Volume: theory against experiment

KZnSb (P63/mmc): calculated: PBE 32.36 Å³/atom; PBEsol 30.06 Å³/atom; r2SCAN 31.17 Å³/atom; AFQMC on the volume (with the RPA's size correction) 30.65 Å³/atom; the RPA on the volume (on PBEsol's orbitals) 30.65 Å³/atom; HSE06 31.75 Å³/atom; LDA 28.66 Å³/atom; optB86b-vdW 30.7 Å³/atom | experiment: 31.24 Å³/atom (diffraction)
LaB6 (Pm-3m): calculated: PBEsol, at 300 K with vibrations, on the crystal relaxed again in that 10.19 Å³/atom; vdW-DF2 10.54 Å³/atom; B3LYP 10.32 Å³/atom; HSE06 10.14 Å³/atom; PBEsol 10.07 Å³/atom; r2SCAN+D3 10.12 Å³/atom; PBE0 10.13 Å³/atom; LDA 9.862 Å³/atom | experiment: 10.26 Å³/atom (diffraction)
Ca9B2C4Cl8 (Cmcm): calculated: r2SCAN 20.49 Å³/atom | experiment: 20.50 Å³/atom (diffraction)
Pb7O4(BO3)Br3 (C2/c): calculated: r2SCAN 21.82 Å³/atom; PBE0 22.29 Å³/atom; r2SCANh 21.72 Å³/atom; LDA 19.97 Å³/atom; PBEsol 21.07 Å³/atom; HSE06 22.04 Å³/atom; r2SCAN0 21.56 Å³/atom; r2SCAN+D3 21.2 Å³/atom | experiment: 21.17 Å³/atom (293 K, diffraction)
MoS2 (P63/mmc): calculated: HSE06+D3 16.63 Å³/atom; r2SCAN+rVV10 19.69 Å³/atom; r2SCAN 19.01 Å³/atom; r2SCAN+D4 19.76 Å³/atom; LDA 16.99 Å³/atom | experiment: 17.73 Å³/atom (diffraction); 17.86 Å³/atom (diffraction)
C10H14MnN4O8 (P-1): calculated: r2SCAN+rVV10 9.12 Å³/atom | experiment: 9.62 Å³/atom (100 K, diffraction)
α-CF4: calculated: PET-MAD-S 1.6+D3(BJ) (machine-learned potential) 11.84 Å³/atom; PBEsol+D3(BJ) 11.95 Å³/atom; SevenNet-0+D3(BJ) (machine-learned potential) 13.86 Å³/atom; PET-OMat-S+D3(BJ) (machine-learned potential) 13.81 Å³/atom; rev-vdW-DF2 13.43 Å³/atom; LDA 10.98 Å³/atom; optB86b-vdW 12.98 Å³/atom; rVV10 12.56 Å³/atom | experiment: 13.32 Å³/atom (diffraction); 13.28 Å³/atom (diffraction)
SrTeO4 (Pbcn): calculated: r2SCAN 15.43 Å³/atom; MACE-MPA-0 (machine-learned potential) 15.98 Å³/atom; r2SCAN+D3(BJ)-ATM 15.29 Å³/atom; PBE0 15.4 Å³/atom; PBEsol 15.36 Å³/atom; r2SCAN+rVV10 15.21 Å³/atom; r2SCANh 15.3 Å³/atom; HSE06 15.41 Å³/atom | experiment: 15.40 Å³/atom (295 K, diffraction)